Crystal & Symmetry & Case & experimental value & Method & Calculated band gap [eV] \\
\hline
Ta2Se3(010) & P2_1/m & 6.7-Å-thick slab & - & DFT (r2SCAN) & 0.00 \\
Ir3Ge(101) & I4/mcm & 8.8-Å-thick slab & - & TM & 0.00 \\
Cd3MgSe3Te & P3m1 & - & - & HISS & 1.48 \\
Cu3Ni(11-20) & R-3m & 6.2-Å-thick slab & bulk Cu0.75Ni0.25 (alloy, Fm-3m): band gap = 0 eV (metallic, no gap) & SOGGA & 0.00 \\
Ni2Ca(10-10) & P6_3/mmc & 8.6-Å-thick slab & bulk Ni2Ca (Fd-3m): band gap = 0 eV (a metal, no gap) & HSE03 & 0.00 \\
AuAg2Sn & I-4m2 & (100) surface, 8.6 Å film & - & hybrid DFT (HSE06) & 0.00 \\
HfYP2 & R-3m & - & - & HISS+SOC & 0.00 \\
ZnPt2Ge & P2_1/m & - & - & DFT (r2SCAN) & 0.00 \\
AgCuTl2Cl6 & I4/mmm & (100) surface, 10.3 Å film & - & DFT-LDA & 0.00 \\
FeCoSn4 & I422 & (100) surface, 6.3 Å film & - & PBEsol+DMFT & 0.00 \\
Zn4NiPtLa2 & Amm2 & - & - & HISS & 0.00 \\
BiTeSe4 & P-1 & - & - & DFT-LDA & 0.00 \\
InAg3Au(11-20) & R3m & 8.9-Å-thick slab & - & DFT-LDA & 0.00 \\
CuNi3Ca2Si2(11-20) & P3m1 & 7.9-Å-thick slab & - & HSE12s & 0.00 \\
Ba3As2Bi & P-62m & - & - & r2SCANh & 0.77 \\
ZnCd4S4Se & Imm2 & - & - & HISS+SOC & 2.34 \\